Compound	Symmetry	Case	lab value	Functional	Result
Ba12MgAu7	R-3	(01-12) surface	-	r2SCAN	E_surf 0.42 J/m2
rhombohedral Ca2Mn2Ni15	R-3m, #166	-	-	r2SCAN	ΔE for the lowest-energy site swap of two unlike atoms -0.06 eV
Cr3Si-type Nb3Si	-	-	Nb3Si (Pm-3m): volume 18.79 Å³/atom (diffraction)	LDA	average volume per atom 15.9 A^3/atom
monoclinic KCdBr3	C2/c, #15	-	-	r2SCAN+rVV10	formation enthalpy -1.38 eV atom⁻¹